First-principles data

| compound | space group | system | functional | result | lab value |
|---|---|---|---|---|---|
| C15 Co2Nb | - | - | PET-OMat-S (machine-learned potential) | volume per atom 12.6 Å³/atom | volume 12.95 Å³/atom (diffraction) |
| MoGa2 | P6222 | +1.5% biaxial strain in the (0001) plane | PET-OMat-S (machine-learned potential) | strain energy per atom 6.753 meV/atom; mean in-plane normal stress in the tension-positive convention 3.916 GPa | - |
| barium iridium platinum selenide (Ba2IrPtSe6) | Fm-3m, cubic | - | DFT (r2SCAN) | ΔH_f -0.79 eV/atom | - |
| V-Pt-Ga compound VPtGa | Cmcm, orthorhombic | - | hybrid DFT (HSE06) | ΔH_f -0.85 eV/atom | - |
| Fe2Lu2O3Se2 | I4/mmm, tetragonal | - | TM | electronic DOS in a window of about ±0.2 eV centered on the Fermi energy 0.305 states/eV per atom; degree of spin polarisation around E_F 9.69 %; highest spin moment of any atom 2.955 μ_B | - |
| α-ILiO3 | - | uniaxially strained by -1% along [0001] | HSE06@PBE | calculated minimum vertical band gap 4.894 eV | - |
| MgSe3TeZn3 | Amm2, orthorhombic | - | hybrid DFT (HSE06) | m_e* 0.15 m_0 | - |
| rubidium lithium mercury telluride (RbLiHgTe2) | I-4m2, tetragonal | - | hybrid DFT (HSE06) | ΔH_f -0.88 eV/atom | - |